First-principles data

formula	symmetry	system	method	remark	result	experimental value
Fe₂TlNaSe₄	C2	on the lattice of NaTlFe2S4	HSE06	-	largest local magnetic moment (spin contribution) 3.303 μ_B	-
HfGeSe₄	I4₁/a	-	HSE06	-	average volume per atom 22.6 Å³/atom	-
AuWZr₂	Fm-3m	-	r2SCAN	-	lowest q = 0 optical phonon frequency ν_opt (minus sign if imaginary) 115.0 cm-1	-
Nb₆C₂ON₃	Cm	+2.4% biaxial strain in the (001) plane	r2SCAN+SOC	-	density of states within about 0.4 eV of the Fermi energy 0.152 states/eV per atom; energy difference ΔE with respect to the unstrained lattice 22.11 meV/atom; average of the two in-plane principal stresses (tension taken as positive) 12.25 GPa	-
NiIrBaAs₂	I-4m2	-	HSE06	-	lowest q = 0 optical phonon frequency ν_opt (minus sign if imaginary) 51.10 cm-1	-
SnCd₄Te₅	Imm2	-	HSE06	-	formation enthalpy -0.46 eV per atom	-
Al₂ZrBa₃O₉	P-3m1	-	HSE06	-	computed electronic band gap 0.00 eV	-
Nb₅W₂	R-3m	-	r2SCAN	-	lowest q = 0 optical phonon frequency ν_opt (minus sign if imaginary) 127.1 cm-1	-
CaInScSe₃	Cmcm	-	MACE-MPA-0 (machine-learned potential)	-	lowest q = 0 optical phonon frequency ν_opt (minus sign if imaginary) 27.87 cm-1	-
TiHfSe₄	Pmn2₁	-	PBEsol	-	Voigt–Reuss–Hill shear modulus 29.94 GPa; Young's modulus (Voigt–Reuss–Hill average) 71.13 GPa; highest Γ-point phonon frequency of the simulation cell 259.3 cm-1; Poisson's ratio from the Hill-averaged bulk and shear moduli 0.188; longitudinal sound velocity vl (polycrystalline) 3.507 km s⁻¹; transverse wave speed cT in a polycrystalline solid 2.175 km s⁻¹	-
PtRuO₄	Cmmm	-	PBEsol	-	density of states within about 0.2 eV of the Fermi energy 0.631 states/eV per atom; Voigt–Reuss–Hill shear modulus 86.32 GPa; Young's modulus (Voigt–Reuss–Hill average) 233.8 GPa; Poisson's ratio from the Hill-averaged bulk and shear moduli 0.354; longitudinal sound velocity vl (polycrystalline) 6.362 km s⁻¹; transverse wave speed cT in a polycrystalline solid 3.024 km s⁻¹	-
Ru2GeSi	Fm-3m	-	MS2	-	computed electronic band gap 0.00 eV	RuSi0.5Ge0.5 (alloy, P213): band gap 0.2 eV (electrical transport)
Co₂CaSi₂	I4/mmm	+1.2% biaxial strain in the (001) plane	PBEsol	without LO-TO splitting	ω_max(Γ) 391 cm-1	-
ZnAgSr₂	Amm2	-	BEEF-vdW	-	density of states within about 0.2 eV of the Fermi energy 0.693 states/eV per atom; ⟨vF⟩ 4.374 10⁵ m/s	-
In₂SeBr₃Cl	Fmm2	-	r2SCAN	-	average volume per atom 33.9 Å³/atom	-
VNO₅	P4/nmm	-	rVV10	-	B0 87 GPa	-
zinc blende BP	-	+1% uniaxial strain along [110]	r2SCAN	-	static dielectric constant 8.8	unstrained BP (F-43m): static permittivity 11
In₂BaH₂	P-3m1	-	HSEsol	-	computed electronic band gap 0.00 eV	-
AuNa₅O₂Te	P4/mmm	-	PBEsol	without LO-TO splitting	ω_max(Γ) 609 cm-1	-
Sn₃SSe₅	R3	+3.6% shear strain between [1-100] and [11-20]	r2SCAN+rVV10	-	energy difference ΔE with respect to the unstrained lattice 4.392 meV/atom; shear component of the stress tensor 1.515 GPa	-
Sr2Ni2Si5Ge	Amm2	at 6 GPa	r2SCAN+rVV10	-	density of states within about 0.2 eV of the Fermi energy 0.273 states/eV per atom	-
YLa₂Sc	I-4m2	-	PBEsol	-	B0 35 GPa	-
AlMnF₅	Immm	-	HSE06	without LO-TO splitting	ω_max(Γ) 655 cm-1	-
Sc₂Sr₂O₅	P4/mmm	-	r2SCAN+D3(BJ)	-	mean clamped-ion dielectric constant 3.935; mean long-wavelength refractive index 1.984; linear birefringence (e-ray index minus o-ray index) -0.044	-
BaO₄Br₂	Ccce	-	r2SCAN+D3(BJ)-ATM	-	mean clamped-ion dielectric constant 3.236; mean long-wavelength refractive index 1.799	-
ZnCu₂GeSe₂S₂	C2	-	HSE03	-	computed electronic band gap 1.08 eV	ZnCu2GeSe2S2 (alloy, I-4): band gap 1.69 eV (film, external quantum efficiency edge)
MoAl₂Ba₃O₉	P-3m1	-	LDA	-	average volume per atom 11.9 Å³/atom	-
Ga₂Al₃Sb₂As₃	Cm	+1% biaxial strain in the (001) plane	LDA	-	computed smallest direct gap 0.759 eV	-
Ta₂C	P-31m	-	LAK	doubtful: it includes the strain energy of another functional's geometry	formation enthalpy -0.64 eV per atom	Ta2C (P-3m1): formation enthalpy -0.72 eV/atom (298.15 K)
GaAlO2	R-3m	+2.4% uniaxial strain along [1-100]	HSE06	without LO-TO splitting	ω_max(Γ) 722 cm-1	-
SnInNi₂	P6₃/mmc	-	BEEF-vdW	-	average volume per atom 16.8 Å³/atom	-
NbHf₃C₂N₂	P-6m2	-	SevenNet-l3i5 (machine-learned potential)	-	B0 238 GPa	-